crystal; space group; system; method; remark; result; experimental value
ordered Hf₀.₅Ti₀.₅VO₄; Cmm2; -; GGA-PBEsol; -; magnetic moment per atom 0.17 μB per atom; -
RhCu; Pm3̄m; -; GGA-PBEsol; -; "crystal density 10.97 g/cc; ⟨d_NN⟩ 2.539 Å; unit-cell parameter a 2.931 Å; mean distance between the rhodium site and the 8 closest atoms 2.539 Å"; -
HfZr₃C₃N; R3m; -; AM05; doubtful: it includes the strain energy of another functional's geometry; E_form -1.19 eV per atom; -
RuFeAl₂; P4/mmm; external pressure of 6 GPa; GGA-PBE; -; relative volume change -3.077 %; -
ordered Mg₀.₇₅Cd₀.₂₅O; Pm3̄m; ε_biax = +2% in the (001) plane, all other strains zero; GGA-PBEsol; -; "⟨d_NN⟩ 2.198 Å; minimum first-shell coordination distance d_min of O 2.198 Å; largest O–ligand distance in the first coordination shell 2.242 Å"; -
T′-lanthanum copper oxide; -; external pressure of 2 GPa; MACE-MPA-0 (machine-learned potential); -; average volume per atom 14.4 Å³/atom; La2CuO4 (Cmce) at ambient pressure: volume = 13.63 Å³/atom (diffraction)
CsRbAgSbCl₆; F4̄3m; -; GGA-PBEsol; -; average volume per atom 29.2 Å³/atom; -
TiNbO₄; I4̄m2; -; GGA-PBE; -; average volume per atom 12.6 Å³/atom; -
TiC (titanium(IV) carbide); P6₃/mmc; -; r2SCAN+rVV10; doubtful: it includes the strain energy of another functional's geometry; E_form -0.78 eV per atom; TiC (Fm-3m): formation enthalpy = -186 kJ/mol (298 K, calorimetry)
W₂MoO₉; Cmmm; -2% [010] uniaxial strain; HSE06@PBE; -; computed E_g^dir 2.612 eV; -
TiSi (titanium monosilicide); F4̄3m; -; HSE; doubtful: the step to a band edge, which was taken from another method's bands, may not hold here; computed band gap 0.60 eV; TiSi (Pnma): band gap = 0 eV (metallic, no gap)
Ta₄SeO; -; 2D slab; GGA-PBE; -; "⟨d_NN⟩ 2.511 Å; geometric thickness (center to center of the outermost atoms) 6.892 Å; unit-cell parameter a 3.256 Å; mean distance between the oxygen site and the 5 closest atoms 2.348 Å"; -
Al2PN; R3m; -; PET-OMat-S (machine-learned potential); without LO-TO splitting; highest optical phonon frequency at Γ 631 cm^-1; -
ordered Ge₁.₅Si₁.₅N₄; Cc; +3% (001) biaxial strain; GLLB-SC; doubtful; direction-averaged hole mass m_h (harmonic mean) 1.296 m_0; -
L12 Ni₃Ge; -; -; PET-OMat-S (machine-learned potential); -; "G_VRH 87.77 GPa; E_Hill 228.1 GPa; C11 275.0 GPa; C12 147.1 GPa; C44 108.5 GPa; Voigt-Reuss-Hill Poisson ratio ν_VRH 0.300"; C11 = 263 GPa (single crystal), C12 = 143 GPa (single crystal), C44 = 103 GPa (L12)
ordered Mg₀.₇₅Zn₀.₂₅O; Cmmm; -; MACE-MPA-0 (machine-learned potential); without LO-TO splitting; highest optical phonon frequency at Γ 534 cm^-1; -
Au3Cl2Br; I4/mmm; -; GGA-PBEsol; -; E_form 0.18 eV per atom; -
InAl₂Bi₃; P3m1; -; BLYP+D3; -; bulk modulus 38 GPa; -
SnSSe; C2/m; -; LDA; doubtful: it includes the strain energy of another functional's geometry; E_form -0.42 eV per atom; -
beta-manganese(IV) oxide; -; +1.2% (001) biaxial strain; MACE-MPA-0 (machine-learned potential); -; "strain energy 2.194 meV/atom; average of the two in-plane principal stresses (tension taken as positive) 2.909 GPa"; -
VSnSe₄; -; 2D slab; LDA; -; average DOS within approximately ±0.2 eV of the Fermi level 0.405 states/eV per atom; -
Mg2Cd4ZnSe7; R3m; +1% uniaxial strain along [0001]; GGA-PBEsol; -; "direction-averaged hole mass m_h (harmonic mean) 0.294 m_0; strain energy 0.466 meV/atom; uniaxial stress (+ tensile, − compressive) 0.637 GPa"; -
B1 silver monochloride; -; -; PBE+D3; -; "G_VRH 8.64 GPa; E_Hill 24.47 GPa; C11 67.40 GPa; C12 39.72 GPa; C44 6.24 GPa"; shear modulus = 8.03 GPa (isotropic average of measured elastic constants), Young's modulus = 20 GPa, C11 = 60.1 GPa (NaCl type, single crystal, 298 K), C12 = 36.46 GPa (single crystal, 300 K), C44 = 6.25 GPa (NaCl structure, single crystal, 298 K)
Co2ZrSi2; I4/mmm; -; PET-OMat-S (machine-learned potential); -; average volume per atom 13.6 Å³/atom; -